DFT results

Crystal  Symmetry  Case  Functional  Result  measured
Sr2HfTiO6  Amm2  -  GGA-PBEsol  a 7.920 Å; lattice parameter b 5.695 Å; unit cell dimension c 5.738 Å; theoretical density 6.385 g/cm3; mean nearest-neighbor separation 2.072 Å; distance from oxygen to the closest atom in its first coordination shell 1.862 Å  -
β-RuNb  -  -  DFT-LDA  volume 15.2 A^3/atom  volume = 16.14 Å³/atom (diffraction)
ordered Hg0.25Zn0.75S  #156  (0001) in-plane biaxial strain of +1.5%, no out-of-plane cell relaxation  r²SCAN  theoretical minimum direct energy gap 1.074 eV  -
NaPb2ReO6  Fm-3m  -  GGA-PBEsol  a 8.120 Å; theoretical density 8.927 g/cm3; mean nearest-neighbor separation 2.110 Å  -